Simulation summary

HSE06 gives BiF₆Ni [R3̄, No. 148] an Eg (HSE06) of 0.45 eV. r²SCAN+rVV10 gives AsSb₃Te₃ [R3m, No. 160] an atomic volume of 30.3 Å3/atom. HSE06 predicts that Cl₅KRb₂V [P4/mmm, No. 123] has a theoretical Eg of 3.94 eV. r²SCAN+U gives AgCrF₆ [P1̄, No. 2] a heat of formation of -2.16 eV/atom. r²SCAN+U predicts that CoF₆Os [P1̄, No. 2] has a density of 5.94 g/cc and a formation energy with respect to competing phases of 47 meV atom⁻¹. r²SCAN predicts that BaMn₄P₄Sr [P4/mmm, No. 123] has a highest magnetic moment on any atom of 3.66 Bohr magnetons and a magnetisation μ0M of 0.00 T. PBE predicts that Br₂Cl₂KMn [R3̄, No. 148] has an atomic volume of 33.2 Å3/atom. r²SCAN+U+rVV10 predicts that MnO₄RbTi [C2/m, No. 12] has a heat of formation of -2.58 eV/atom. r²SCAN gives Cu₃Mn₂Si [P6₃/mmc, No. 194] a density of 7.09 g/cc, a formation energy with respect to competing phases of -10 meV atom⁻¹, a cohesive energy per atom of 3.99 eV/atom and a N(EF) of 0.36 per eV per atom. r²SCAN predicts that Co₂FeIr₂ [R3̄m, No. 166] has a heat of formation of 0.02 eV/atom. HSE06 gives LaTeF [P4/nmm] a theoretical Eg (direct) of 1.29 eV. r²SCAN+U predicts that Cs₂F₆MnV [Pmma, No. 51] has an atomic volume of 18.8 Å3/atom. r²SCAN gives AsCoNa [P4/nmm, No. 129] (remark: the magnetic order is undecided) a highest magnetic moment on any atom of 1.16 Bohr magnetons, a magnetisation μ0M of 0.00 T, an absolute value of the spin polarization at EF of 0.0 % and an energy gain of the FM state over the most stable alternative spin configuration of -1 meV per magnetic atom. r²SCAN gives HgZn₃ [R3̄m, No. 166] a theoretical Eg of 0.00 eV. PBE predicts that NaCoF3 [Cc] has a density of 2.39 g/cc, a formation energy with respect to competing phases of 80 meV atom⁻¹ and a cohesive energy per atom of 3.98 eV/atom. r²SCAN predicts that Na2InNbO2 [P-6m2] has a net magnetization of 0.00 μB/atom. r²SCAN linear response gives CoOF [Pmn21] (transition: Néel) a T_N^MFA (linear response) of 1158 K, a Weiss constant θ from linear-response Jij of -1313 K, a spin-wave bandwidth (linear response) of 181 meV and a magnon velocity from linear response of 63.0 km s⁻¹. r²SCAN+U predicts that Co₂F₄NiO₂ [P4₂/mnm, No. 136] has a current spin polarization along the optimal direction of 0.0 %, a maximal altermagnetic spin-splitting energy of 0.00 eV, an average altermagnetic spin splitting of 0.000 eV and a stabilization energy of the best altermagnetic state over the best non-altermagnetic state of -7.2 meV per magnetic atom. r²SCAN+rVV10 predicts that crednerite CuMnO₂ has a heat of formation of -1.55 eV/atom. PBE gives Ti2NbMo [Fm-3m] an atomic volume of 16.6 Å3/atom. r²SCAN predicts that Co₅Ga₄In [P4/mmm, No. 123] has an atomic volume of 12.3 Å3/atom. r²SCAN predicts that Th2NpSi2 [P4/mbm] has a net magnetization of 0.00 μB/atom. r²SCAN+rVV10 predicts that Cr₃Li₃Ni₂S₈ [P3̄m1, No. 164] has a net magnetization of 0.56 μB/atom. r²SCAN gives ErRhSn [P6̄2m, No. 189] (remark: 4f moments left out) a net magnetization of 0.00 μB/atom. r²SCAN predicts that Cs₂CuF₆Tl [Fm3̄m, No. 225] has a density of 5.86 g/cc and a cohesive energy per atom of 3.64 eV/atom. r²SCAN+rVV10 predicts that CuGeInS₄ [I4̄, No. 82] has a density of 4.11 g/cc, a formation energy with respect to competing phases of 2 meV atom⁻¹ and a cohesive energy per atom of 3.85 eV/atom. In the lab, CuGeInS4 (tetragonal) shows a density of 4.0777 g/cm³ (calculated from lattice parameters, X-ray). r²SCAN+U predicts that F₄FeK [P6̄m2, No. 187] has an atomic volume of 22.7 Å3/atom. Experiment gives F4FeK (Pmn21) a volume of 15.11 Å³/atom (diffraction). r²SCAN gives FeMn₂Sb [Cmcm, No. 63] a highest magnetic moment on any atom of 3.61 Bohr magnetons, a magnetisation μ0M of 1.86 T, an absolute value of the spin polarization at EF of 43 % and an energy gain of the FM state over the most stable alternative spin configuration of 13.3 meV per magnetic atom. r²SCAN gives GdRh2GeSi [I4mm] a density of 9.06 g/cc, a formation energy with respect to competing phases of -6 meV atom⁻¹, a cohesive energy per atom of 5.75 eV/atom and a N(EF) of 0.28 per eV per atom. r²SCAN predicts that Ge₃P₃Rh [R3m, No. 160] has a heat of formation of -0.22 eV/atom. PBE predicts that CrF₄Sn [R3, No. 146] has a net magnetization of 0.67 μB/atom. r²SCAN predicts that BaCrO2 [Cmcm] has a heat of formation of -2.40 eV/atom.